Simulation summary

[DFT-PBE] WMoN2 (P3m1): average volume per atom = 12 Å3/atom
[DFT-r2SCAN] C2CrTi (R-3m, No. 166) (remark: doubtful): DOS near E_F (about ±0.4 eV) = 0.538 states/eV per atom
[DFT-PBE] CdZnPt2F12 (P-1), -4.5% biaxial strain in the (001) plane, other dimensions held (remark: doubtful): electron effective mass = 3.15 m_0
[DFT (LDA)] GeIScSe2 (I-4m2, No. 119), (001) biaxial strain, ε = -1.6%: average volume per atom = 28 Å3/atom
[PET-OMAD-S (machine-learned potential)] Sb2Te3 (R-3m) (remark: doubtful: it includes the strain energy of another functional's geometry): formation energy from the elements = -0.1 eV per atom; vs observed: formation enthalpy = -56.5 kJ/mol (rhombohedral, 298 K)
[DFT-HSE06] InGaAl2As3Sb (P21), at 3 GPa: calculated minimum direct band gap = 1.566 eV
[HSE03] YNbO4 (yttrium niobate) (P-4m2, No. 115): calculated minimum direct band gap = 3.140 eV; vs observed: YNbO4 (monoclinic fergusonite, C2/c): band gap = 4.56 eV (powder, 300 K, diffuse reflectance)
[WC] Cs2InAlCl6 (Fm-3m): calculated band gap = 2.7 eV
[DFT (LDA)] STeW (P63mc, No. 186): calculated minimum direct band gap = 1.498 eV
[PET-OMat-S (machine-learned potential)] Ge3N8Si3 (R3, No. 146): G_H = 122.3 GPa, Hill-averaged Young's modulus = 308.9 GPa, elastic constant C11 = 405.4 GPa, elastic constant C12 = 133.4 GPa, elastic constant C13 = 108.2 GPa, elastic constant C33 = 440.6 GPa
[DFT-PBE] GaInO3 (R32, No. 155), ordering with R3 symmetry, 75% of pairs unlike: average volume per atom = 12 Å3/atom; vs observed: GaInO3 (P63/mmc): volume = 11.42 Å³/atom (diffraction)
[CHGNet 0.3.0 (machine-learned potential)] GaSSeTl, 2D slab: minimum optical phonon frequency ω_min at the Γ point (imaginary modes negative) = 26.07 cm⁻¹
[PBE+U] Al2FO4V (P32, No. 145): highest spin magnetic moment among all atomic sites = 1.920 μ_B
[DFT (LDA)] HfPtS4 (C2/m, No. 12), fixed TiPtS4 cell (remark: doubtful: the gap is so narrow that the bands may be crossed or inverted): calculated band gap = 0.0 eV
[DFT (LDA)] orthorhombic BTO, +3% uniaxial strain parallel to [100]: electron effective mass = 0.82 m_0; vs observed: unstrained BaTiO3 (phase not stated): electron mass = 10 m_e (smallest effective mass, slightly oxygen-deficient)
[GFN1-xTB (tight binding)] Ga3PAs2 (Imm2), -1.5% uniaxial strain along [001]: average volume per atom = 23 Å3/atom
[DFT-PBEsol] hexagonal tantalum diboride, under 2 GPa pressure: average volume per atom = 9 Å3/atom; vs observed: TaB2 (P6/mmm) at ambient pressure: volume = 8.93 Å³/atom (diffraction)
[DFT-PBEsol] B4Fe3Ni (Pmn21, No. 31), (100) biaxial strain, ε = +1.5%: average volume per atom = 8 Å3/atom
[PBEsol+D3(BJ)] Ga2SeTe (P-3m1, No. 164) (remark: doubtful: the gap is so narrow that the bands may be inverted): electron effective mass = 0.28 m_0
[DFT-PBE] α-PbO2-type GeO2 (Pbcn): hole effective mass (harmonic mean over directions) = 0.819 m_0, G_H = 120.2 GPa, Hill-averaged Young's modulus = 301.6 GPa, Hill-averaged Poisson ratio = 0.254, longitudinal wave velocity of the polycrystalline aggregate = 7.803 km/s; vs observed: GeO2 (amorphous): shear modulus = 18.7 GPa (glass, listed for glass transition range), Poisson's ratio = 0.209 (298 K), longitudinal speed of sound = 3.61 km/s (290 K); GeO2 (amorphous, vitreous): Young's modulus = 43.3 GPa (298 K)
[DFT-PBE] Fe5Ga7Nd (Imm2, No. 44): average volume per atom = 15 Å3/atom
[DFT (LDA)] As2In3P (P3m1, No. 156): formation energy from the elements = -0.2 eV per atom
[DFT-PBEsol] Hg2Th (P63/mmc, No. 194): formation energy from the elements = -0.4 eV per atom
[DFT-PBE] Ge2Pb3Se5 (R-3m, No. 166), under 1 GPa pressure: average volume per atom = 27 Å3/atom